DFT results

- hexagonal diamond tin (P6₃/mmc): PBE density of states at the Fermi level 0.032 states/eV per atom
- YNbCoAu (Amm2), at 6 GPa: r2SCAN N(E) within ~0.2 eV of E_F 0.459 states/eV per atom, average Fermi velocity 3.825 10⁵ m/s
- RuCoNiSi₆ (P3m1), at 15 GPa: PBE volume per atom 12.8 Å³/atom
- InGa₂As₃ (C222₁): PBE energy relative to the I-4m2 ordering -4.555 meV/atom
- Co2Pt2SiGe (P3m1): PET-OMat-S (machine-learned potential) c44 62.00 GPa
- MgZnSe₂ (Cm): r2SCAN mean Se-site bond distance (CN = 4) 2.516 Å
- Mo₆PtAl (Pm-3): PBEsol volume per atom 15.1 Å³/atom
- D022 VAl3 (I4/mmm): PBEsol (remark: without LO-TO splitting) highest-frequency Γ mode without LO–TO splitting 392 cm⁻¹
- Mg₆N₂PSb (P4/mmm), -1.2% uniaxial strain along [110]: SevenNet-0 (machine-learned potential) volume per atom 15.6 Å³/atom
- TaNb₃As₂P₂ (Cm), -1.6% uniaxial strain along [010]: PBE (remark: without LO-TO splitting) highest-frequency Γ mode without LO–TO splitting 382 cm⁻¹
- S (P3121): PBE+D3(BJ) volume per atom 23.3 Å³/atom [observed: S (Fddd): volume 25.32 Å³/atom (diffraction)]
- SnGeO₄ (Cmmm), at 7.5 GPa: LDA (VWN) calculated smallest direct gap 1.296 eV
- GaSb (gallium antimonide) (F-43m), on the lattice of InSb: PBEsol (remark: doubtful) Hill shear modulus 22.96 GPa, Young's modulus (Voigt–Reuss–Hill average) 48.97 GPa, c11 43.47 GPa, c12 6.49 GPa, c44 26.55 GPa, Poisson's ratio (Hill) 0.066 [observed: unstrained GaSb (sphalerite, F-43m): Young's modulus 76 GPa, Poisson's ratio 0.3; unstrained GaSb (zincblende, F-43m): shear modulus 35.4 GPa (isotropic polycrystal average)]
- Ni₃AgBi (P-6m2): MACE-MPA-0 (machine-learned potential) bulk modulus 94 GPa
- BaAg₂TiSe₄ (I222): PBEsol unit-cell edge length a 6.614 Å, b-axis lattice constant 7.489 Å, c-axis lattice parameter 8.386 Å, ρ_calc 5.731 g/cm³, nearest-neighbor distance averaged over all atoms 2.554 Å, shortest Se–neighbor distance in the first coordination shell 2.400 Å
- LaCoO₂Se (Pmm2): PBE ρ_calc 6.327 g/cm³, nearest-neighbor distance averaged over all atoms 2.108 Å, unit-cell edge length a 3.476 Å, b-axis lattice constant 3.719 Å, c-axis lattice parameter 6.270 Å, mean Se-site bond distance (CN = 2) 2.301 Å
- ZrSiC₂ (P6₃mc), -0.75% biaxial strain in the (0001) plane: LDA electron effective mass m* 0.47 m0
- Mg2Cd (Cmcm), +2.4% uniaxial strain along [010]: MACE-MPA-0 (machine-learned potential) strain-induced change in total energy 1.620 meV/atom, axial stress under uniaxial loading (tensile positive) 0.969 GPa
- ZrTiTa₂Si₂ (Amm2), at 6 GPa: PBE N(E) within ~0.2 eV of E_F 0.818 states/eV per atom
- GdMn2 (F-43m): PBEsol (remark: not the ground state) volume per atom 15.2 Å³/atom
- Ti2NbN3 (Immm), -0.75% uniaxial strain along [100]: PBE N(E) within ~0.2 eV of E_F 0.442 states/eV per atom, strain-induced change in total energy 0.688 meV/atom, axial stress under uniaxial loading (tensile positive) -2.793 GPa
- YVCoAu (Amm2), at 2.5 GPa: PBEsol volume per atom 17.8 Å³/atom
- BiRuO₃ (R3m): MACE-MPA-0 (machine-learned potential) lowest zone-center optical phonon frequency (negative if imaginary) 80.46 cm⁻¹
- HfSe₂ (hafnium diselenide), 2D sheet: PBEsol lowest zone-center optical phonon frequency (negative if imaginary) 95.16 cm⁻¹